First-principles data

Calculations on Ba2Cd (space group C2/m, #12) with HISS yield a cell volume per atom of 48 Å^3/atom. Experimentally, Ba2Cd (I4/mmm) has a volume of 46.23 Å³/atom (diffraction).